DFT results

rutile-type cobalt(II) fluoride by r2SCAN+U -> mean atomic volume 11.7 Å^3/atom [measured: volume = 11.69 Å³/atom (diffraction)]
CaTe<sub>2</sub>O<sub>5</sub> (Pbcn) by r2SCAN+rVV10 -> mean atomic volume 17.1 Å^3/atom [measured: CaTe2O5 (P21/c): volume = 16.87 Å³/atom (293 K, diffraction)]
CeNiN (P4<sub>2</sub>/mmc) by r²SCAN -> mean atomic volume 15.5 Å^3/atom
CaMgPd (P-62m) by r²SCAN -> mean atomic volume 22.3 Å^3/atom
Cs<sub>2</sub>Ni(NO<sub>3</sub>)<sub>4</sub> (P-1) by r2SCAN+U -> mean atomic volume 15.9 Å^3/atom
PdPt<sub>2</sub> (P6<sub>3</sub>/mmc) by r²SCAN -> mean atomic volume 15.2 Å^3/atom
Ca<sub>2</sub>SnGe<sub>2</sub> (P4/mbm) by r²SCAN -> mean atomic volume 24.5 Å^3/atom
Na<sub>4</sub>PbSb<sub>2</sub> (R-3m) by r2SCAN+rVV10 -> mean atomic volume 28.4 Å^3/atom
Li<sub>2</sub>Cd<sub>3</sub> (P4/mbm) by r²SCAN -> mean atomic volume 19.2 Å^3/atom
Ti<sub>2</sub>V<sub>3</sub>Ga<sub>3</sub> (I4/m) by r²SCAN -> mean atomic volume 15.0 Å^3/atom
Ba<sub>2</sub>SbCl (R-3m) by r²SCAN -> mean atomic volume 40.3 Å^3/atom
hexagonal diplatinum silicide by r²SCAN -> mean atomic volume 14.6 Å^3/atom [measured: Pt2Si (I4/mmm): volume = 15.49 Å³/atom (diffraction)]